DFT results

Task: estimate the r2SCAN+rVV10 result for BaPdP [P-6m2].
Answer: average volume per atom 24.1 A^3/atom

Q: What does OFR2 give for Ca2ZnAuN [P4/mmm]?
A: The calculated electronic band gap is 0.00 eV.

Task: estimate the r²SCAN result for Ti2InN [R3m].
Answer: resistivity ρ at 300 K 34.3 uOhm cm

Q: What does PET-MAD-S 1.6 (machine-learned potential) give for Rb2LaAgI6 [P-3m1]?
A: The lowest optical phonon frequency at Γ (imaginary shown as negative) is 13.00 cm-1.

Q: What does PBEsol give for thortveitite-type Y2Si2O7 (-2% biaxial strain in the (001) plane)?
A: The average volume per atom is 12.7 A^3/atom.
Measurements on unstrained Y2Si2O7 (C2/m) find a volume of 12.91 Å³/atom (100 K, diffraction).

Q: What does r²SCAN give for Mg4Cd2TeSe5 [P1]?
A: The electron effective mass is 0.20 mₑ.

Task: estimate the HSE03 result for Rb2SF4Cl2 [I4/mmm] (on the lattice of Cs2SF4Cl2).
Answer: calculated electronic band gap 2.97 eV

Q: What does PBEsol give for Mg2GeSiP4 [I-4]?
A: The K_0 is 72 GPa.

Task: estimate the PBEsol result for InGa3Al2P6 [Cm].
Answer: longitudinal sound velocity v_l (polycrystalline) 6.208 km s⁻¹, transverse elastic wave velocity in the polycrystal 3.515 km s⁻¹ and Debye temperature from elastic constants 421.4 K

Q: What does HSE06 give for Mn2FeZn [P4/mmm] (remark: doubtful: it relaxed to a cell whose proportions differ from the given one's by over 8%)?
A: The E_form is 0.04 eV/atom.

Q: What does HSE06 give for Rb2NaP [P63/mmc] (-1.5% biaxial strain in the (0001) plane)?
A: The strain component in the direction normal to (0001) is 2.119 %.

Q: What does PET-MAD-S 1.6 (machine-learned potential) give for SrP2O6 [P-31m]?
A: The lowest optical phonon frequency at Γ (imaginary shown as negative) is 132.3 cm-1.

Task: estimate the PBEsol result for SrBi2O6 [P-31m].
Answer: shear modulus (VRH average) 35.83 GPa, E_VRH 93.48 GPa, elastic modulus C11 170.4 GPa, elastic modulus C12 90.22 GPa and elastic modulus C13 47.93 GPa

Task: estimate the HSE06 result for TaMnRh2 [P4/mmm] (remark: doubtful: it relaxed to a cell whose proportions differ from the given one's by over 8%).
Answer: average volume per atom 14.9 A^3/atom

Task: estimate the HSE06 result for In2Ga2AlSb5 [R3m].
Answer: calculated electronic band gap 0.32 eV

Task: estimate the r²SCAN result for SrAg2Al2 [I4/mmm].
Answer: E_form -0.25 eV/atom